Relaxed structures from a DFT study of P on O's site in TiO2 (I41/amd)

They can include metastable forms and reference structures, such as a clean host or a free molecule. Learned potentials proposed many of the starting structures, and made any amorphous part.

A periodic cell (O47PTi24, charge +3), relaxed in r2SCAN with forces of up to 0.20 eV/Å left:
72
Lattice="0 0 9.58 -7.5551 7.5551 0 -9.4438 -1.8888 4.79" pbc="T T T"
P -1.69 0.942 0.809
Ti -3.902 2.928 1.172
Ti -7.332 6.457 1.261
O -5.656 2.759 1.563
O -9.311 7.074 1.552
O -3.711 2.887 3.105
O -11.259 6.579 3.099
O -7.527 2.805 3.193
O -7.522 6.536 3.191
Ti -5.667 -0.959 3.593
Ti -9.41 2.817 3.611
Ti -5.657 2.859 3.611
Ti -9.407 6.593 3.668
O -5.6 0.95 3.967
O -1.842 0.961 3.99
O -13.166 4.709 3.994
O -9.435 4.716 3.98
O -5.608 4.721 4.002
O -9.499 0.91 4.096
O -5.564 -0.951 5.546
O -13.121 2.821 5.6
O -5.737 2.833 5.566
O -9.386 2.867 5.615
O -9.456 6.618 5.557
Ti -5.668 0.946 5.907
Ti -1.876 0.96 5.962
Ti -9.269 1.08 6.036
Ti -5.656 4.724 6.005
Ti -13.111 4.756 5.977
Ti -9.379 4.756 6.011
O -3.814 1.01 6.308
O -11.206 0.475 6.35
O -7.531 0.728 6.366
O -11.273 4.721 6.408
O -15.014 4.805 6.393
O -7.529 4.765 6.413
O -1.983 0.799 7.841
O -5.709 0.961 7.938
O -9.443 1.048 7.973
O -13.182 4.709 7.974
O -5.647 4.736 7.987
O -9.405 4.79 7.99
Ti -3.867 0.952 8.218
Ti -7.56 0.899 8.427
Ti -15.035 4.735 8.435
Ti -11.294 4.745 8.374
Ti -7.525 4.718 8.414
Ti -11.321 0.964 8.48
O -7.577 -0.956 8.811
O -7.539 2.833 8.796
O -3.818 2.812 8.777
O -11.305 2.86 8.807
O -11.425 6.627 8.787
O -7.518 6.637 8.914
O -3.396 0.942 10.282
O -7.587 0.916 10.373
O -11.34 0.96 10.374
O -15.079 4.721 10.394
O -11.211 4.747 10.405
O -7.562 4.68 10.424
Ti -7.601 2.766 10.766
Ti -11.316 2.856 10.799
Ti -11.455 6.541 10.762
Ti -7.623 -0.967 10.851
O -5.66 -0.854 11.146
O -9.461 -0.918 11.22
O -13.196 2.844 11.179
O -9.43 2.802 11.207
O -7.528 -0.965 12.788
O -11.312 2.799 12.77
Ti -13.188 2.832 13.141
Ti -9.558 -0.958 13.244

A periodic cell (O47PTi24, charge +2, atomic moments summing to 0.8 μB), relaxed in r2SCAN with forces of up to 0.21 eV/Å left:
72
Lattice="0 0 9.58 -7.5551 7.5551 0 -9.4438 -1.8888 4.79" pbc="T T T"
P -1.452 0.823 0.888
Ti -3.784 3.006 1.211
Ti -7.318 6.335 1.232
O -9.269 6.861 1.495
O -5.649 2.692 1.598
O -11.251 6.61 3.103
O -7.559 2.748 3.191
O -3.799 2.813 3.208
O -7.515 6.506 3.184
Ti -5.644 -0.933 3.569
Ti -9.43 2.775 3.613
Ti -5.67 2.814 3.594
Ti -9.396 6.586 3.654
O -1.886 0.97 3.939
O -5.655 0.931 3.994
O -13.132 4.737 3.962
O -9.442 4.69 3.965
O -5.63 4.704 3.984
O -9.48 0.816 4.152
O -5.584 -0.941 5.543
O -9.465 6.615 5.539
O -5.755 2.819 5.583
O -13.383 2.908 5.555
O -9.36 2.859 5.594
Ti -1.898 0.978 5.916
Ti -5.749 0.938 5.96
Ti -9.405 4.727 5.978
Ti -5.643 4.693 5.975
Ti -13.139 4.777 5.97
Ti -9.509 1.05 6.096
O -3.82 1.014 6.328
O -7.611 0.779 6.383
O -11.291 4.698 6.406
O -7.538 4.771 6.394
O -15.036 4.879 6.403
O -11.411 1.409 6.469
O -1.953 0.876 7.828
O -5.654 4.687 7.946
O -9.479 0.943 8.021
O -5.701 0.93 7.952
O -13.179 4.735 7.973
O -9.418 4.792 7.976
Ti -3.811 1.015 8.224
Ti -7.577 0.884 8.366
Ti -11.382 1.003 8.4
Ti -15.051 4.721 8.428
Ti -7.533 4.656 8.354
Ti -11.306 4.762 8.381
O -7.567 -0.972 8.797
O -7.562 2.793 8.768
O -3.845 2.834 8.813
O -11.386 6.695 8.823
O -11.319 2.904 8.851
O -7.4 6.566 8.88
O -7.605 0.888 10.355
O -11.344 0.968 10.374
O -3.09 1.072 10.359
O -7.503 4.594 10.4
O -15.051 4.707 10.382
O -11.231 4.776 10.425
Ti -7.592 -0.984 10.805
Ti -7.54 2.695 10.794
Ti -11.293 2.828 10.805
Ti -11.395 6.563 10.752
O -5.625 -0.804 11.127
O -9.456 -0.981 11.162
O -9.432 2.793 11.214
O -13.195 2.854 11.174
O -7.523 -0.983 12.748
O -11.324 2.754 12.8
Ti -13.219 2.86 13.135
Ti -9.514 -1.036 13.15

A periodic cell (O47PTi24, charge +5), relaxed in r2SCAN with forces of up to 0.27 eV/Å left:
72
Lattice="0 0 9.58 -7.5551 7.5551 0 -9.4438 -1.8888 4.79" pbc="T T T"
P -1.767 0.973 0.654
Ti -3.927 2.962 1.162
Ti -7.401 6.437 1.175
O -9.37 7.053 1.373
O -5.687 2.738 1.564
O -3.725 2.922 3.097
O -11.259 6.55 3.079
O -7.582 6.554 3.112
O -7.532 2.812 3.173
Ti -5.575 -0.946 3.597
Ti -9.442 2.822 3.555
Ti -5.677 2.85 3.592
Ti -9.41 6.546 3.627
O -9.296 0.91 4.039
O -5.563 0.951 3.986
O -1.884 0.959 3.97
O -13.185 4.733 3.987
O -9.423 4.695 3.966
O -5.658 4.726 3.978
O -5.529 -0.921 5.549
O -9.428 6.606 5.519
O -9.508 2.843 5.596
O -5.631 2.826 5.568
O -13.167 2.863 5.589
Ti -1.888 0.96 5.805
Ti -5.647 0.956 5.931
Ti -9.31 1.072 5.942
Ti -9.413 4.737 6.005
Ti -5.655 4.723 5.976
Ti -13.157 4.766 5.978
O -11.295 0.559 6.158
O -7.53 0.808 6.326
O -11.301 4.749 6.396
O -7.547 4.682 6.38
O -15.077 4.868 6.358
O -3.66 0.963 6.5
O -9.494 0.98 7.882
O -5.742 0.971 7.953
O -13.222 4.708 7.961
O -5.662 4.739 7.952
O -9.42 4.843 7.966
Ti -3.961 0.981 8.346
Ti -7.536 4.692 8.349
Ti -11.317 4.766 8.343
Ti -7.637 0.924 8.379
Ti -11.359 1.04 8.423
Ti -15.084 4.714 8.376
O -1.899 0.96 8.639
O -7.612 -0.951 8.786
O -7.587 2.828 8.772
O -11.297 2.878 8.765
O -3.904 2.85 8.792
O -11.471 6.64 8.785
O -7.417 6.651 8.86
O -7.67 0.912 10.341
O -11.351 0.971 10.32
O -3.513 0.957 10.391
O -15.163 4.732 10.358
O -11.205 4.743 10.378
O -7.563 4.682 10.389
Ti -7.573 -0.975 10.745
Ti -11.462 6.53 10.723
Ti -7.6 2.754 10.765
Ti -11.337 2.866 10.785
O -5.685 -0.87 11.12
O -9.445 2.824 11.191
O -13.205 2.908 11.162
O -9.56 -0.946 11.3
O -7.478 -0.946 12.756
O -11.323 2.742 12.757
Ti -13.219 2.86 13.134
Ti -9.276 -0.953 13.151
